Computed values

[DFT-r2SCAN] hexagonal NbWTe4 [P-6m2, hexagonal], under biaxial strain of +2% in the (0001) plane: N(E) within ~0.2 eV of EF = 0.515 states/eV per atom
[DFT-PBEsol] monoclinic PbSeO4 (lead(II) selenate) [C2/c, monoclinic]: V/N = 15.6 Å^3/atom; vs measured: PbSeO4 (Pnma): volume 14.37 Å³/atom (diffraction)
[SevenNet-l3i5 (machine-learned potential)] double perovskite Ba2CoMoO6, under biaxial strain of -1% in the (001) plane: strain-induced change in total energy = -0.584 meV atom⁻¹, half-trace of the in-plane stress tensor (compression negative) = 0.123 GPa
[DFT-PBE] ThCr2Si2-type LaPd2As2: lowest Γ-point phonon frequency excluding acoustic modes (imaginary reported as negative) = 40.14 1/cm